Simulation summary

When hexagonal diamond elemental silicon (P6₃/mmc) (biaxial ε_∥ = +1.2%, (0001) plane) is calculated with PBEsol, the out-of-plane strain normal to (0001) is -0.415 %.

We ran r²SCAN on Ga₆Al₂P₇As (P3m1) (biaxial ε_∥ = +2.25%, (0001) plane) and found that its electron band mass is 0.19 m0.

When Hf2SnSiO8 (I-4m2) (-1.5% biaxial strain in the (110) plane) is calculated with PBEsol, the cell volume per atom is 11.7 Å³ per atom.

We ran r²SCAN on titania (Pnma) and found that its cell volume per atom is 16.4 Å³ per atom. Measurements on TiO2 (P42/mnm) find a volume of 10.40 Å³/atom (diffraction).